CaMgSi2N4 in Pc by r²SCAN+rVV10 -> average volume per atom 11 Å³/atom
K5Na24 in I-43m by DFT-r2SCAN -> average volume per atom 44 Å³/atom
CoTi2Se4 in C2/m by DFT-r2SCAN -> average volume per atom 19 Å³/atom
HgCd3Ta4O14 in R-3m by DFT-HSE06 -> average volume per atom 13 Å³/atom
RbGe4Nb16Te16 in Pm by r²SCAN+rVV10 -> average volume per atom 27 Å³/atom
Nb7Co6Pt2Au4Hg2Sn7 in Amm2 by DFT-r2SCAN -> average volume per atom 18 Å³/atom
Ti21W2O48 in P222 by r²SCAN+U -> average volume per atom 12 Å³/atom
Be2GeTe4 in I-42m by r²SCAN+rVV10 -> average volume per atom 27 Å³/atom
Ag3AsSe4 in I-42m by DFT-r2SCAN -> average volume per atom 26 Å³/atom
D022-TiGa3 in I4/mmm by DFT-r2SCAN -> average volume per atom 15 Å³/atom; vs measured: volume 15.67 Å³/atom (diffraction)
NbO(AsO4) in P4/n by DFT-HSE06 -> average volume per atom 13 Å³/atom
CsErO2 in P63/mmc by DFT-r2SCAN -> average volume per atom 18 Å³/atom
Y3ThN3F2 in R3m by DFT-r2SCAN -> average volume per atom 15 Å³/atom
AgGaSiS4 in I-4 by DFT-r2SCAN -> average volume per atom 22 Å³/atom
Mn4Ir5Pd3 in P4mm by DFT-r2SCAN -> average volume per atom 14 Å³/atom
NaSc5Ir4Au2 in P4/mmm by DFT-PBEsol -> average volume per atom 17 Å³/atom